Task: estimate the PBEsol result for Co7 Pd2 Y3 (#166).
Answer: density 8.391 g/cm³, mean distance to the nearest neighbour 2.575 Å, lattice constant a 4.945 Å, lattice constant c 25.01 Å and mean distance from the Pd site to its 6 nearest neighbours 2.578 Å

Task: estimate the WC result for In1 Se2 Y1 (#15).
Answer: theoretical band gap 0.00 eV

Q: What does r2SCAN give for Cu2 Ga1 Mn1 (#216)?
A: The bulk modulus is 124 GPa.

Q: What does PET-MAD-S 1.6 (machine-learned potential) give for Cd2 Hg6 S5 Te3 (#156)?
A: The elastic constant C44 is 11.55 GPa, the Poisson's ratio (Hill average) is 0.359, the longitudinal speed of sound in a polycrystal is 3.066 km/s, the transverse speed of sound in a polycrystal is 1.437 km/s and the elastic Debye temperature is 156.3 K.

Q: What does HSE06 give for Hf2 V1 W3 (#123)?
A: The theoretical band gap is 0.00 eV.

Task: estimate the r2SCAN+D3(BJ) result for Cd1 I3 Li1 (#12) (remark: doubtful).
Answer: hole mass (harmonic mean over directions) 0.833 m_e

Task: estimate the r2SCAN result for Cd1 Hg1 Se8 Si2 Tl4 (#111) (on the lattice of Tl4CdHgSi2Te8).
Answer: electron effective mass 0.46 m_e

Task: estimate the r2SCAN result for C1 Cl6 Se1 Sr6 (#123) (on the lattice of Sr6CTeCl6).
Answer: shear modulus (Hill average) 19.78 GPa, Young's modulus (Hill average) 48.11 GPa, elastic constant C11 65.01 GPa, elastic constant C12 8.13 GPa, elastic constant C13 9.24 GPa and elastic constant C33 71.54 GPa

Task: estimate the r2SCAN result for In1 Te4 Ti2 (#10) (on the lattice of Zr2InTe4).
Answer: mean distance to the nearest neighbour 2.922 Å and mean distance from the Ti site to its 6 nearest neighbours 2.834 Å

Q: What does r2SCAN give for CsCuC2 (P4/mmm) (on the lattice of RbCuC2)?
A: The theoretical smallest direct gap is 1.554 eV.

Task: estimate the SCAN result for O10 Sr4 Zr3 (#139) (+2% uniaxial strain along [100]).
Answer: hole mass (harmonic mean over directions) 1.457 m_e

Task: estimate the r2SCAN result for Ge5 Nb2 Si1 Ta1 (#5).
Answer: volume 15.8 Å³/atom

Task: estimate the HSE06 result for Cd1 S1 Sn1 (#11).
Answer: theoretical band gap 0.00 eV

Q: What does HISS give for Ag2 Al3 Co1 Mo2 (#99) (remark: doubtful)?
A: The volume is 15.5 Å³/atom.

Task: estimate the r2SCAN result for As1 Au5 Cr1 (#123) (remark: not the ground state; doubtful: it includes the strain energy of another functional's geometry).
Answer: formation energy 0.09 eV/atom

Task: estimate the evGW0@PBEsol result for chalcopyrite CdSiP2.
Answer: theoretical band gap 1.89 eV
As measured, CdSiP2 (I-42d) has a band gap of 2.2 eV.